* Zn2Hg2Se3Te (Pm), at 8 GPa: HSE theoretical band gap 1.13 eV
* LiCaP (P-62m, no. 189), (0001)-plane biaxial strain: +2%: GW (G0W0 from PBE) theoretical band gap 2.56 eV
* Sr2AlNbO6 (P4/mmm): SCAN theoretical band gap 0.79 eV
* ZrSnPtSe6 (R3): GGA-PBE theoretical band gap 0.44 eV
* MgSnN2 (P3m1, no. 156): HSEsol theoretical band gap 0.54 eV; vs experiment: MgSnN2 (alloy, Fm-3m): band gap 2.3 eV
* MgCdZn2O4 (Pm, no. 6), under +4.5% shear between [100] and [010]: GW (G0W0 from PBEsol) theoretical band gap 1.71 eV
* LiC (Immm), -1.5% biaxial strain in the (100) plane: GGA-PBE theoretical band gap 3.31 eV
* ordered Zr0.2Ti0.8N (R-3m, no. 166), (10-10)-plane biaxial strain: +1.6%: GGA-PBE theoretical band gap 0.00 eV
* SnGeBi2Te5 (P1, no. 1), ordered P1 structure with 44% unlike-atom pairs: HSE (remark: doubtful) theoretical band gap 0.35 eV
* YScAl2N4 (R-3m, no. 166): rVV10 theoretical band gap 0.60 eV
* TiMoN2 (P-6, no. 174), uniaxially strained by +2% along [11-20]: DFT-LDA theoretical band gap 0.00 eV
* TiPd2Zn (P4/mmm, no. 123): GGA-PBE theoretical band gap 0.00 eV
* w-BN, (0001)-plane biaxial strain: +1.2%: GW (G0W0 from PBE) theoretical band gap 6.86 eV; vs experiment: unstrained BN (hexagonal, P63/mmc): band gap 6.4 eV (approximate)
* MoP (P-6m2), -2% biaxial strain in the (0001) plane: GGA-PBE theoretical band gap 0.00 eV; vs experiment: unstrained MoP (P-6m2): band gap 0 eV (a metal, no gap)
* Mn2P2S3Se3 (R3): rev-vdW-DF2 theoretical band gap 0.79 eV
* Sc2AlN3 (C2/m, no. 12): r²SCAN theoretical band gap 0.69 eV